Re2Nb2S5Te3 in P3m1, #156 / r2SCAN+D3(BJ) / atomic volume: 20.6 Å3/atom
ordered WTe0.25S1.75 in R3m, #160 / r2SCAN+rVV10 / atomic volume: 19.4 Å3/atom
ZrNb2Pt in Ama2, at 1.5 GPa / r2SCAN / atomic volume: 18.0 Å3/atom
Al3InPAs3 in Pmm2, #25 / GFN1-xTB (tight binding) / atomic volume: 22.8 Å3/atom
Al3InSTe5 in Cm, #8, at 3 GPa / rVV10 / atomic volume: 28.2 Å3/atom
C16H22Br6F2As2Sn in P-1, #2 / r2SCAN+D3(BJ) / atomic volume: 13.6 Å3/atom
K6AsBi in P-6m2, #187, +0.5% biaxial strain in the (10-10) plane / WC / atomic volume: 40.5 Å3/atom
Zn2TiO4 in P4322 / PBEsol / atomic volume: 10.8 Å3/atom; vs observed: volume = 10.81 Å³/atom (diffraction)
Sr3SiO in Imma, #74 / PET-OMat-S+D3(BJ) (machine-learned potential) / atomic volume: 25.1 Å3/atom; vs observed: Sr3SiO (Pnma): volume = 25.54 Å³/atom (diffraction)
HgPb4Se5 in I4/mmm, #139 / PET-MAD-S 1.6 (machine-learned potential) / atomic volume: 28.6 Å3/atom
LiK2P in Cmcm, #63 / PBEsol / atomic volume: 27.9 Å3/atom
Al4GaSc3N8 in Cm, #8, -2% biaxial strain in the (010) plane / r2SCAN / atomic volume: 11.7 Å3/atom
Pb2Zn2SeTe3 in P-4m2, at 1.5 GPa / r2SCAN / atomic volume: 33.3 Å3/atom
Zn4Mg2S5Te in P3, #143 / r2SCAN / atomic volume: 21.9 Å3/atom
Hf8W in I4/mmm / r2SCAN / atomic volume: 21.5 Å3/atom
ZnV4C2As in P-6m2, #187, +1.5% uniaxial strain along [11-20] / PBEsol / atomic volume: 11.7 Å3/atom
Ni3Na2O4 in Immm, #71 / r2SCAN / atomic volume: 10.2 Å3/atom
SnCa2Sr4GeTe8 in C2/m, #12 / PET-OMat-S (machine-learned potential) / atomic volume: 34.9 Å3/atom
W2NbS3Te3 in Cm, #8, +2.4% biaxial strain in the (100) plane / r2SCAN+D3(BJ) / atomic volume: 23.2 Å3/atom
CaBa2N2 in I4/mmm, #139 / r2SCAN / atomic volume: 25.9 Å3/atom
ZnCuPt2 in Pmmm, #47 / TM / atomic volume: 13.6 Å3/atom
SO2 in Aea2 / rev-vdW-DF2 / atomic volume: 17.3 Å3/atom; vs observed: volume = 18.45 Å³/atom (143 K, diffraction)
VSe5 in Cmcm, #63, no spin / r2SCAN+D3(BJ) / atomic volume: 23.2 Å3/atom
BiSrK in P4/nmm, #129 / LAK / atomic volume: 47.3 Å3/atom